γ-glycine (C2H5O2N): theory against experiment

Band gap
- calculated, r2SCAN+D4: 5.56 eV
- calculated, vdW-DF2: 4.91 eV
- lab: 4.86 eV (optical gap, UV-vis transmission)

Volume
- calculated, vdW-DF2: 8.21 Å³/atom
- calculated, r2SCAN+D4: 7.56 Å³/atom
- lab: 7.80 Å³/atom (173 K, diffraction)

Formation energy
- calculated, vdW-DF2: -0.546 eV/atom
- calculated, r2SCAN+D4: -0.628 eV/atom
- lab: -528.6 kJ/mol, or -0.5479 eV/atom (formation enthalpy, 298.15 K, Active Thermochemical Tables evaluation)